Simulation summary

crystal; space group; case; theory; remark; ω_max(Γ) [cm^-1]; observed
alpha-Si3N4; -; -; PBEsol; without LO-TO splitting; 1013; highest zone-centre phonon = 1034 cm⁻¹ (powder, Raman spectroscopy at room temperature)
CsRbGeCl4; I4mm; +1% uniaxial strain along [110]; r²SCAN; without LO-TO splitting; 210; -
monoclinic Cu2GeS3; -; -0.75% biaxial strain in the (001) plane; PET-OMat-S (machine-learned potential); without LO-TO splitting; 380; -
GaAl3N3As; P3m1; -2.4% biaxial strain in the (0001) plane, other dimensions held; PBEsol; without LO-TO splitting; 733; -
L21 MnFe2Ga; Fm-3m; -; HSE06; "not the ground state; doubtful; without LO-TO splitting"; 184; -
Li3Ga; Fm-3m; -3.6% biaxial strain in the (110) plane, other dimensions held; HSEsol; without LO-TO splitting; 442; -
In4As2NP; Cm; at 2 GPa; PBEsol; without LO-TO splitting; 469; -
ordered In0.5GaAl0.5O3; R-3; -; HSE06; without LO-TO splitting; 705; -
ordered Cs0.5K0.5Li2As0.5P0.5; Pmm2; -; PBEsol; without LO-TO splitting; 457; -
ordered VTa0.5Nb0.5C2; P2/m; -; PBEsol; without LO-TO splitting; 713; -
Al; P6/mmm; -; PBEsol; without LO-TO splitting; 315; -
CsMg4As3; P4/mmm; -; PBEsol+D3(BJ); without LO-TO splitting; 320; -